Computed values

Sn4Rh5CoY4 [Pm, monoclinic], on the lattice of Sc4CoRh5Sn4 by HSE06 (remark: doubtful: the average over energy may be far from the value at the Fermi level itself, and can even change the other way) → mean density of states in a window of roughly ±0.4 eV centred on EF 0.413 states/eV per atom
BiTaNa2O6 [R3, rhombohedral] by PBEsol → lattice parameter a 5.592 Å, cell length c 13.84 Å, density 7.069 g/cc, ⟨dNN⟩ 2.060 Å
Al2CaSiO6 [Cc, monoclinic] by SevenNet-l3i5 (machine-learned potential) → enthalpy of formation -2.98 eV/atom; vs experiment: Al2CaSiO6 (Ca-Al pyroxene, C2/c): formation enthalpy = -3279 kJ/mol, or -3.3989 eV/atom (298 K)
Ga5SiTe4 [I4/m, tetragonal] by PET-OMat-S (machine-learned potential) (remark: without LO-TO splitting) → highest optical phonon frequency at Γ 351 cm⁻¹
Ga2NiFe4 [R-3m, rhombohedral], +1.5% biaxial strain in the (0001) plane by MS-B86bl → mean density of states in a window of roughly ±0.2 eV centred on EF 0.529 states/eV per atom, spin polarization near EF -7.67 %, largest atomic spin magnetic moment 2.391 Bohr magnetons
Cr3Si-type V3Ge, +2.25% shear strain between [001] and [110] by LDA → mean density of states in a window of roughly ±0.2 eV centred on EF 1.532 states/eV per atom, energy difference ΔE with respect to the unstrained lattice 0.870 meV atom⁻¹, tangential stress 1.415 GPa
CGe14Si [P3m1, trigonal] by PBEsol → average volume per atom 21.4 Å^3/atom
La4SiSbSe2 [Imma, orthorhombic] by r2SCAN → average volume per atom 30.7 Å^3/atom
BaSrCrSnO6 [F-43m], -1.5% biaxial strain in the (001) plane by MS0 → largest atomic spin magnetic moment 1.875 Bohr magnetons
C3H5ClN2S [P21/c, monoclinic] by PBE0 → calculated direct band gap 6.185 eV
TlMgO6Br [P-31c, trigonal] by MACE-MPA-0 (machine-learned potential) → average volume per atom 12.1 Å^3/atom
ZnAc2O4 [I4/mmm], +1% biaxial strain in the (001) plane, other dimensions held by r2SCAN → calculated direct band gap 3.474 eV
hexachlorobenzene (perchlorobenzene), +0.5% biaxial strain in the (100) plane by HSE06+D3 → maximum first-shell bond length around carbon 1.397 Å, lattice strain Δd/d0 of the (100) planes -0.516 %
CBr3F3Ge [C2/m, monoclinic] by HSE06+BSE → binding energy of the first direct exciton 2.222 eV, EX (lowest bright state) 3.181 eV, n(589 nm) with excitonic effects 1.752
UBa2Na2O2S4 [P-1, triclinic], +4.5% biaxial strain in the (001) plane by r2SCAN → lattice parameter a 6.676 Å, unit cell dimension b 7.044 Å, cell length c 6.615 Å, density 4.403 g/cc, ⟨dNN⟩ 2.467 Å, shortest center-to-vertex distance in the Na coordination polyhedron 2.569 Å
Co2MoCrTi4 [P4/mmm, tetragonal] by vdW-DF-C09 (remark: doubtful: it includes the strain energy of another functional's geometry) → enthalpy of formation -0.23 eV/atom
gamma′-Co3Al, -1.5% biaxial strain in the (001) plane by PBEsol → density 7.753 g/cc, ⟨dNN⟩ 2.456 Å, shortest center-to-vertex distance in the Co coordination polyhedron 2.456 Å, maximum first-shell bond length around cobalt 2.507 Å, lattice strain Δd/d0 of the (001) planes 2.553 %
Bi2CdS4 [R-3m, rhombohedral], +0.75% uniaxial strain along [1-100] by HSE06+D3 → calculated electronic band gap 1.66 eV
Ir2Ni [P-3m1], +1.5% biaxial strain in the (11-20) plane, other dimensions held by r2SCAN → calculated electronic band gap 0.00 eV
Au2Pd6Re [C2/m, monoclinic], -0.5% biaxial strain in the (010) plane by PBEsol → mean density of states in a window of roughly ±0.2 eV centred on EF 1.126 states/eV per atom, energy difference ΔE with respect to the unstrained lattice 0.470 meV atom⁻¹, mean biaxial stress (tension positive) -1.082 GPa
InGaAl3O8 [Cm] by r2SCAN → lattice parameter a 10.31 Å, unit cell dimension b 5.758 Å, cell length c 4.931 Å, density 4.872 g/cc, ⟨dNN⟩ 1.882 Å, conventional unit-cell parameter β 113.6 deg
scandium dioxide (ScO2) [C2/m, monoclinic], -1.2% biaxial strain in the (001) plane by r2SCAN (remark: doubtful) → mh* (harmonic average over directions) 2.388 m_e
HgAgRbTe2 [I-4m2, tetragonal] by PET-OMAD-S (machine-learned potential) (remark: without LO-TO splitting) → highest optical phonon frequency at Γ 120 cm⁻¹
magnesium scandium sulfide (MgSc2S4) [R-3m, rhombohedral] by r2SCAN+rVV10 → average volume per atom 23.6 Å^3/atom; vs experiment: MgSc2S4 (Fd-3m): volume = 21.43 Å³/atom (diffraction)